Calculated properties

Task: estimate the Buckingham (force field) result for O2Ti [Pca2_1] (at 6 GPa).
Answer: V/N 9.8 Å3/atom
In experiments on O2Ti (P42/mnm) at ambient pressure, the volume is 10.41 Å³/atom (diffraction).